[mBJ] Ca2 P2 Zn1 in No. 139: theoretical widest gap near the Fermi level = 0.952 eV, theoretical gap between filled and empty levels = 0.952 eV
[HSE06@PBE] 2H epsilon-gallium selenide, neutral selenium interstitial (Seᵢ), supercell of 32 atoms: theoretical widest gap near the Fermi level = 1.203 eV, theoretical gap between filled and empty levels = 1.203 eV; vs experiment: undoped GaSe (layered bulk, P-6m2): band gap 2.1 eV (photoluminescence)
[DFT-PBE] Si5GeN8 in Pm, Al substituting for Si (site 1 of 5), 1 in 10 (remark: doubtful: the moment doesn't fit the electron count, so bands are partly filled on this k-mesh): theoretical widest gap near the Fermi level = 3.767 eV, theoretical gap between filled and empty levels = 0.000 eV
[r2SCAN+rVV10] Mo1 Se2 Te2 W1 in No. 156, neutral tungsten on the molybdenum site (WMo), supercell of 24 atoms: theoretical widest gap near the Fermi level = 0.656 eV, theoretical gap between filled and empty levels = 0.656 eV
[HSE06@PBE] Ga4 In1 N5 in No. 82: theoretical widest gap near the Fermi level = 2.312 eV, theoretical gap between filled and empty levels = 2.312 eV; vs experiment: Ga4 In1 N5 (alloy, P63mc): band gap 2.58 eV (film, 51 nm, band-edge photoluminescence peak)
[DFT-PBE] K4ZnP2 in R-3m, neutral Zn vacancy, under +1% of biaxial strain in the (0001) plane, 28-atom cell: theoretical widest gap near the Fermi level = 0.868 eV, theoretical gap between filled and empty levels = 0.094 eV
[hybrid DFT (HSE06)] MgTaNbO6 in P-421m, neutral Ta-on-Mg antisite, 36-atom cell: theoretical widest gap near the Fermi level = 2.868 eV, theoretical gap between filled and empty levels = 0.000 eV, largest spin moment on one atom = 0.474 μB
[PBEsol0] lithium metaborate (LiBO₂) in No. 122, boron-site cobalt (CoB), substitution level 1/8 (remark: doubtful): theoretical widest gap near the Fermi level = 4.210 eV; vs experiment: undoped LiBO2 (P21/c): optical gap 7.56 eV (vacuum-UV transmission cutoff)
[r2SCAN+rVV10] Ga4 S1 Se3 in No. 156, neutral sulfur vacancy (VS), supercell of 32 atoms: theoretical widest gap near the Fermi level = 0.431 eV, theoretical gap between filled and empty levels = 0.428 eV
[DFT-PBE] SiC in P63mc, B substituting for C (site 1 of 2), under +4.5% of biaxial strain in the (0001) plane, 6.25% B: theoretical widest gap near the Fermi level = 1.614 eV, theoretical gap between filled and empty levels = 0.000 eV; vs experiment: undoped SiC (4H, P63mc): band gap 3.26 eV (indirect)
[HSEsol] Al1 Ga1 Ge1 O5 in No. 7: theoretical widest gap near the Fermi level = 4.596 eV, theoretical gap between filled and empty levels = 4.596 eV
[hybrid DFT (HSE06)] MgCd4ZnTe6 in Cm, Sb substituting for Cd (site 4 of 4), 1 in 12 (remark: doubtful): theoretical widest gap near the Fermi level = 0.963 eV
[r2SCAN0] Al1 N4 Y3 in No. 215: theoretical widest gap near the Fermi level = 2.678 eV, theoretical gap between filled and empty levels = 2.678 eV
[AM05] sulvanite-type Cu3TaS4 in P-43m: theoretical widest gap near the Fermi level = 1.984 eV, theoretical gap between filled and empty levels = 1.984 eV; vs experiment: band gap 2.83 eV (powder, optical spectroscopy)
[HSE06@PBE] potassium bismuth sulfide (KBiS₂) in No. 166, neutral sulfur vacancy (VS), supercell of 28 atoms: theoretical widest gap near the Fermi level = 1.677 eV, theoretical gap between filled and empty levels = 1.677 eV; vs experiment: undoped KBiS2 (R-3m): band gap 1.55 eV (powder, diffuse reflectance)
[HSE06@PBE] ZrO2 in P42/nmc: theoretical widest gap near the Fermi level = 6.084 eV, theoretical gap between filled and empty levels = 6.084 eV; vs experiment: band gap 5.8 eV (tetragonal)
[PBE0@PBE] zinc-blende CdTe in F-43m, neutral Cd interstitial, 32-atom cell (remark: doubtful): theoretical widest gap near the Fermi level = 0.943 eV; vs experiment: undoped CdTe (cubic, F-43m): band gap 1.45 eV
[PBEsol0] As2 Ge2 Te5 in No. 164, neutral germanium on the arsenic site (GeAs), supercell of 36 atoms: theoretical widest gap near the Fermi level = 0.379 eV, theoretical gap between filled and empty levels = 0.000 eV
[PBEsol+D3(BJ)] stishovite (SiO2) in P42/mnm, neutral O interstitial, 24-atom cell: theoretical widest gap near the Fermi level = 5.164 eV, theoretical gap between filled and empty levels = 5.164 eV; vs experiment: undoped SiO2 (P42/mnm): optical gap 8.75 eV (single crystal, 290 K, optical absorption threshold)
[HSE06@PBE] Ga1 In1 S2 in No. 187: theoretical widest gap near the Fermi level = 1.819 eV, theoretical gap between filled and empty levels = 1.819 eV
[DFT-PBE] Mo1 Te4 W1 in No. 187: theoretical widest gap near the Fermi level = 0.746 eV, theoretical gap between filled and empty levels = 0.746 eV
[PBE+D3] 6H-ZnS in P63mc: theoretical widest gap near the Fermi level = 2.039 eV, theoretical gap between filled and empty levels = 2.039 eV; vs experiment: band gap 3.84 eV (6H)
[DFT (LDA)] Mo2 S2 Se1 Te1, isolated sheet: theoretical widest gap near the Fermi level = 1.222 eV, theoretical gap between filled and empty levels = 1.222 eV
[HSE06@PBE] MgF2 in P3121, O substituting for F, 16.7% O (remark: doubtful): theoretical widest gap near the Fermi level = 3.801 eV; vs experiment: undoped MgF2 (P42/mnm): band gap 12.0 eV